compound	symmetry	case	method	remark	result	experiment
orthorhombic TiS<sub>3</sub>	Cmcm	(010) in-plane biaxial strain of +0.75%	LDA	-	strain energy per atom 1.064 meV/atom; average in-plane stress (tensile positive) 1.291 GPa	-
half-Heusler HfIrSb	F-43m	-	r²SCAN	-	lowest zone-centre optic mode frequency (negative when imaginary) 163.2 cm-1	-
rhombohedral ScCsSTe	R3m	-	r²SCAN	-	mean atomic volume 30.7 Å³/atom	-
tetragonal GaAuMg<sub>2</sub>Sr	I4mm	-	GGA-PBEsol	without LO-TO splitting	highest Γ-point phonon frequency 258 cm-1	-
GaAlBP3	P3m1	+1.5% biaxial strain in the (0001) plane, other dimensions held	HSE06	-	calculated lowest direct bandgap 1.792 eV	-
tetragonal InScY<sub>2</sub>O	P4/mmm	-	GGA-PBEsol	-	formation enthalpy -1.54 eV atom⁻¹	-
cubic AlRu<sub>4</sub>Ge<sub>3</sub>	Im-3m	-	WC	-	DOS within ~0.4 eV of E<sub>F</sub> 0.357 states/eV per atom	-
tetragonal Zn<sub>3</sub>HfAl<sub>2</sub>	P4/mmm	-	LDA	-	formation enthalpy -0.12 eV atom⁻¹	-
rhombohedral Al<sub>2</sub>In<sub>3</sub>P<sub>3</sub>As<sub>2</sub>	R3m	-	r2SCAN-L	-	harmonic mean of the directional hole effective masses 0.229 mₑ	-
orthorhombic Ti<sub>2</sub>BiLiO<sub>6</sub>	Pmm2	-	GGA-PBEsol	-	incompressibility 61 GPa	-
monoclinic Zn<sub>2</sub>Cd<sub>3</sub>STe<sub>4</sub>	Cm	-3.6% (010) biaxial strain, out-of-plane dimension fixed	GGA-PBEsol	-	calculated bandgap 0.97 eV	-
BaHfN2	P4/nmm	-	r²SCAN	-	calculated lowest direct bandgap 1.697 eV	smallest direct gap = 2.18 eV (298 K, diffuse reflectance)
monoclinic Ga<sub>3</sub>InSbAs<sub>3</sub>	Pm	-	r²SCAN	doubtful: the gap is so narrow that the bands may be inverted	harmonic mean of the directional hole effective masses 0.069 mₑ	-
delafossite CuScO<sub>2</sub>	R-3m	-2.4% [0001] uniaxial strain	HSE06	-	calculated lowest direct bandgap 3.678 eV	unstrained CuScO2 (3-layer polytype, R-3m): optical gap = 3.88 eV (powder, UV-vis absorption spectra)
Zr3VRu4	Im-3m	-	LDA (VWN)	-	magnetization M 0.07 μ_B/atom	-
monoclinic MoReTaP<sub>3</sub>	Cm	-	HSE06	-	calculated bandgap 0.00 eV	-